We ran DFT (PBEsol) on rhombohedral CsTlO<sub>2</sub> (R-3m, No. 166) (-0.75% isotropic strain within the (0001) plane) and found that its atomic volume is 17.8 A^3/atom.
As measured, unstrained SrZnO2 (Pnma) has a volume of 13.90 Å³/atom (diffraction). We ran r2SCAN+D4 on SrZnO2 (R-3m) (-1% biaxial strain in the (10-10) plane) and found that its atomic volume is 18.4 A^3/atom.
When unstrained MgSiO3 (R-3) is measured, the volume is 8.75 Å³/atom (diffraction). We ran PET-OMAD-S (machine-learned potential) on akimotoite (magnesium metasilicate) (R-3, No. 148) (+1.5% [0001] uniaxial strain) and found that its atomic volume is 8.9 A^3/atom.
We ran LAK on MgZn2O3 (I4/mmm) (+1.5% biaxial strain in the (001) plane) and found that its atomic volume is 10.0 A^3/atom.
When hexagonal Ni<sub>6</sub>Ge<sub>2</sub>Si (P-6, No. 174) is calculated with HSEsol (remark: doubtful: it relaxed to a cell whose proportions differ from the given one's by over 8%), the atomic volume is 11.1 A^3/atom.
Measurements on ZrGa2 (Cmmm) find a volume of 17.69 Å³/atom (diffraction). We ran DFT (PBEsol) on orthorhombic ZrGa<sub>2</sub> (Cmcm, No. 63) and found that its atomic volume is 17.9 A^3/atom.
When TiPd (Pm-3m) is measured, the volume is 16.08 Å³/atom (diffraction). When monoclinic TiPd (P2<sub>1</sub>/m, No. 11) is calculated with MACE-MPA-0 (machine-learned potential) (remark: doubtful), the atomic volume is 15.6 A^3/atom.
We ran PET-OMAD-S (machine-learned potential) on tetragonal Pd<sub>2</sub>HgCu<sub>3</sub> (P4/mmm, No. 123) and found that its atomic volume is 13.8 A^3/atom.
Experimentally, Ag3PO4 (P-43n) has a volume of 13.68 Å³/atom (diffraction). When rhombohedral silver phosphate (R3c, No. 161) is calculated with MACE-MPA-0 (machine-learned potential), the atomic volume is 14.5 A^3/atom.
When orthorhombic Sr<sub>2</sub>PtO<sub>4</sub> (Cmmm, No. 65) is calculated with HSE06 hybrid DFT, the atomic volume is 16.7 A^3/atom.
When hexagonal TiBiTe<sub>2</sub> (P-6m2, No. 187) is calculated with rSCAN, the atomic volume is 29.8 A^3/atom.
We ran r2SCAN meta-GGA on trigonal Sn<sub>5</sub>C (P3m1, No. 156) and found that its atomic volume is 28.7 A^3/atom.
When rhombohedral In<sub>5</sub>As<sub>2</sub>Sb<sub>3</sub> (R3m, No. 160) is calculated with BEEF-vdW, the atomic volume is 34.5 A^3/atom.
We ran DFT (PBEsol) on trigonal TlGeSbBr<sub>6</sub> (P312, No. 149) and found that its atomic volume is 34.9 A^3/atom.
When tetragonal Au<sub>2</sub>CdSiTe<sub>4</sub> (I-42m, No. 121) is calculated with N12, the atomic volume is 30.4 A^3/atom.
When rhombohedral CaNiF<sub>6</sub> (R-3, No. 148) (+4.5% [1-100] uniaxial strain) is calculated with PET-MAD-S 1.6+D3(BJ) (machine-learned potential), the atomic volume is 13.0 A^3/atom.
When Zn7Rh (Fm-3m) is calculated with MS2, the atomic volume is 13.5 A^3/atom.
We ran GAM on tetragonal IrAuSn<sub>4</sub> (P4/mmm, No. 123) and found that its atomic volume is 24.8 A^3/atom.
In experiments on unstrained CdS (F-43m), the volume is 24.81 Å³/atom (diffraction). We ran Stillinger-Weber (force field) on zinc-blende cadmium sulfide (F-43m, No. 216) (+1% [110] uniaxial strain) and found that its atomic volume is 25.0 A^3/atom.
We ran DFT (PBEsol) on CsNaK2I4 (P2/m) and found that its atomic volume is 44.0 A^3/atom.
We ran PET-OMat-S+D3(BJ) (machine-learned potential) on rhombohedral Li<sub>4</sub>CaSb<sub>2</sub> (R-3m, No. 166) and found that its atomic volume is 20.4 A^3/atom.
When cubic WNi<sub>3</sub> (Pm-3m, No. 221) is calculated with r2SCAN meta-GGA, the atomic volume is 11.8 A^3/atom.
We ran r2SCAN meta-GGA on La₃Y₂LuSb₃Bi₃ (Cm, monoclinic) and found that its atomic volume is 33.0 A^3/atom.
When cubic YScZnAg (F-43m, No. 216) is calculated with DFT (PBEsol), the atomic volume is 20.7 A^3/atom.